DFT results

monoclinic Ba4PtP [C2/c], (001)-oriented surface, 12.7-Å-thick slab; DFT-PBEsol; electronic density of states near the Fermi level (within about 0.2 eV): 0.951 states/eV per atom
AgCu3 [P4/mmm], neutral Ag vacancy, 32-atom cell, Cu-rich; r2SCAN+SOC; E_form: 1.1 eV
Sc5HfZn6, (010) film, film thickness ~14 Å, {110}-oriented with respect to the parent cubic axes; vdW-DF; electronic density of states near the Fermi level (within about 0.2 eV): 1.110 states/eV per atom
monoclinic Mn2Zn5 [C2/c], (100)-oriented surface, 11.7-Å-thick slab; DFT-r2SCAN (remark: not the ground state); magnetic moment per atom: 1.1 Bohr magnetons per atom
tetragonal YB2C2 [I4/mcm], (101)-oriented surface, 8.5-Å-thick slab; WC; theoretical bandgap energy: 0.0 eV; vs observed: bulk YB2C2 (P4/mbm): band gap 0 eV (a metal, no gap)
tetragonal K2TlVSe4 [I-42m], (100)-oriented surface, 7.8-Å-thick slab; DFT-PBEsol; conduction band minimum below the vacuum level: 4.1 eV
YRhZn, (10-10) film, roughly 12 angstroms thick, using the ordered phase's crystallographic axes, outermost rhodium atoms replaced by iridium; DFT-PBEsol; workfunction: 3.2 eV
rhombohedral SrRhF6 [R-3m]; PBEsol+SOC; maximum atom-resolved spin moment: 0.585 μB; maximum absolute local orbital moment: 0.438 μB
rhombohedral RbScS2 [R-3m], (11-20)-oriented surface, 7.6-Å-thick slab; DFT-HSE06; surface energy: 0.5 J m-2
trigonal In3Al3As5Sb [P3m1], V_Al⁰ defect (next to 1 As and 3 Sb), supercell of 36 atoms; DFT-r2SCAN; average displacement of first-nearest-neighbor atoms away from the defect site: -0.338 Å; largest host-atom relaxation distance: 0.341 Å
tetragonal CrPd2Au [P4/mmm]; DFT-r2SCAN; bulk modulus K: 156 GPa
tetragonal CrPt2Pd [P4/mmm]; DFT-PBEsol; electronic density of states near the Fermi level (within about 0.4 eV): 1.131 states/eV per atom; spin polarization near E_F: 56.96 %; maximum atom-resolved spin moment: 2.659 μB
monoclinic Cs4CdZnPb2 [C2/m], Au_Cd defect, 1/4 substitution; DFT-r2SCAN; unit-cell parameter a: 8.523 Å; cell parameter along the b axis: 12.06 Å; cell length c: 7.219 Å; average distance from the dopant site to its 2 nearest neighbors: 2.760 Å; relative change in volume per atom: -0.760 %
Na3Sr2CaSb2Bi [Amm2], (010) surface, 20.9 Å film; PET-OMat-S (machine-learned potential); surface energy: 0.5 J m-2
monoclinic ordered Hg0.6Zn0.4Se [Cm], V_Zn⁰ defect (site 2 of 2), 30-site supercell, all Δμ = 0 relative to the elemental phases; TM (remark: doubtful: it includes the strain energy of another functional's geometry); E_form: 2.5 eV
monoclinic YTiSi2O7 [C2]; DFT-r2SCAN; theoretical widest DOS gap near the Fermi level E_F: 3.285 eV; theoretical occupied-unoccupied gap: 1.065 eV
monoclinic Ti2Nb2C3 [C2/m], (001)-oriented surface, 10.5-Å-thick slab; r2SCAN+SOC; workfunction: 3.4 eV
Y4PtAl3 [Pmm2]; r2SCAN+SOC; electronic density of states near the Fermi level (within about 0.4 eV): 0.759 states/eV per atom
triclinic Ti2Sn3SSe9 [P1], V_Se⁰ defect (site 7 of 9), 30-site supercell, all Δμ = 0 relative to the elemental phases; PET-MAD-S 1.6 (machine-learned potential) (remark: doubtful: it includes the strain energy of another functional's geometry); E_form: 1.2 eV
orthorhombic TiV3S8 [Immm]; DFT-r2SCAN; theoretical bandgap energy: 0.0 eV
hexagonal FeCo3Ni3 [P6_3/m]; DFT-r2SCAN; formation enthalpy: -0.1 eV/atom
rhombohedral ZrNb3C4 [R-3m], B_C defect (next to 3 Nb and 3 Zr), 1/16 substitution; DFT-PBEsol; substitutional energy: 0.5 eV
monoclinic Ta2Mo3S10 [Cm], sheet, 1L; HISS; theoretical bandgap energy: 0.0 eV
monoclinic Pb6Se5Te [C2/m], (010)-oriented surface, 13.1-Å-thick slab; revTPSS; theoretical bandgap energy: 1.1 eV
monoclinic TaNb2W8 [C2/m], (100)-oriented surface, 7.8-Å-thick slab; r2SCAN+rVV10; electronic density of states near the Fermi level (within about 0.2 eV): 0.881 states/eV per atom
cubic VPd3 [Pm-3m], Pb_V defect, 1/8 substitution; MS-B86bl (remark: not the ground state); electronic density of states near the Fermi level (within about 0.4 eV): 0.840 states/eV per atom; spin polarization near E_F: 58.39 %; total spin magnetic moment of the cell: 8.957 μB; maximum atom-resolved spin moment: 1.631 μB
orthorhombic Hf5ZrRu6 [Cmmm], (010)-oriented surface, 13.6-Å-thick slab; DFT-HSE06; workfunction: 4.3 eV
monoclinic In4AsNSb2 [Pm]; PET-OMat-S (machine-learned potential); longitudinal sound speed in the polycrystalline material: 3.626 km/s; polycrystalline transverse sound velocity: 1.947 km/s; Debye temperature Θ_D from the average sound velocity: 211.4 K
monoclinic K2CdSnS4 [C2], (100)-oriented surface, 17.7-Å-thick slab; DFT-PBEsol; VBM depth below vacuum: 5.8 eV
SnSi3C2Ge2 [C2]; r2SCAN+D3(BJ)+SOC; theoretical widest DOS gap near the Fermi level E_F: 0.493 eV; theoretical occupied-unoccupied gap: 0.493 eV
orthorhombic CaCuSn [Pnma], In_Sn defect, 1/8 substitution; DFT-PBEsol; electronic density of states near the Fermi level (within about 0.4 eV): 0.427 states/eV per atom
orthorhombic Ti2VTa3Ge3 [Amm2]; DFT-PBEsol; V/N: 16 A^3/atom